DFT results

formula	space group	system	functional	remark	result	measured
MnFe4	I4/mmm	-	DFT (PBEsol)	doubtful	DOS within ~0.2 eV of EF 0.966 states/eV per atom; spin polarization near the Fermi level 8.60 %; maximum atom-resolved spin moment 2.419 Bohr magnetons	-
InGa4AlN6	Cm	+1% biaxial strain in the (010) plane	DFT (PBEsol)	-	volume per atom 12.0 Å^3/atom	-
AuCu3-type ThSn3	-	-2% (001) biaxial strain	DFT (PBEsol)	doubtful	energy relative to the unstrained structure 4.381 meV atom⁻¹	-
B20 manganese monosilicide	-	-2.4% biaxial strain in (001), no Poisson relaxation	DFT (PBE)	-	net magnetization 0.44 μ_B/atom	unstrained MnSi (cubic B20, P213): saturation moment per atom = 0.2 μB (single crystal, SQUID magnetometry)
TiTaRu2	P4/mmm, no. 123	-1% uniaxial strain parallel to [001]	DFT (PBEsol)	-	DOS within ~0.2 eV of EF 0.782 states/eV per atom; average Fermi velocity 3.000 10⁵ m/s; energy relative to the unstrained structure 0.441 meV atom⁻¹; stress along the uniaxial loading direction (positive for tension) -0.798 GPa	-
ZrWZn6	P4/mmm	-	PET-OMat-S (machine-learned potential)	-	volume per atom 15.5 Å^3/atom	-
indium monosulfide	-	ultrathin sheet, biaxial in-plane strain ε = +2.4%	optB88-vdW	-	calculated direct band gap 1.404 eV	-
ordered Sn0.3Ge0.3Si0.4	Imm2, no. 44	-	DFT (PBE)	-	volume per atom 25.7 Å^3/atom	-
InAlPAs	R3m, no. 160	+2% (0001) biaxial strain	DFT (PBEsol)	without LO-TO splitting	ω_max(Γ) 354 cm^-1	-
SnSSe	C2/m, no. 12	-	PBE0@PBE	-	calculated bandgap 2.03 eV	SnSSe (alloy, P-3m1): band gap = 1.59 eV (nanostructure, diffuse reflectance)
spinel silicon nitride	-	+1.5% biaxial strain in (001), no Poisson relaxation	r2SCAN meta-GGA	doubtful	hole eff. mass (directional harmonic avg.) 0.758 m0	-
Mg2Pb	Fm-3m	-0.75% biaxial strain in the (001) plane	EAM (force field)	-	frequency of the lowest Γ-point optical mode (negative values denote imaginary frequencies) 153.4 cm^-1	-
MoSTe	-	ultrathin sheet, εxx = +2%, other strain components zero, x ∥ shortest lattice vector	DFT (PBE)	-	average nearest-neighbor distance ⟨dNN⟩ 2.534 angstrom; out-of-plane distance between the outermost atoms 3.358 angstrom; shortest Mo nearest-neighbour distance 2.438 angstrom; longest Mo bond length in the first coordination shell 2.738 angstrom	-
ZnGd	Pm-3m, no. 221	-	SevenNet-0 (machine-learned potential)	-	volume per atom 23.6 Å^3/atom	volume = 23.68 Å³/atom (diffraction)
Sr2SnS4	Ama2, no. 40	+2.4% biaxial strain in (010), no Poisson relaxation	WC	-	calculated direct band gap 2.319 eV	-
thallium gallium telluride	I4/mcm, no. 140	-	DFT-LDA	without LO-TO splitting	ω_max(Γ) 226 cm^-1	-